Computed values

compound & theory & volume [Å³ per atom] & experiment \\
\hline
NaCl-type SnS & optB88-vdW & 25.7 & volume = 24.39 Å³/atom (diffraction) \\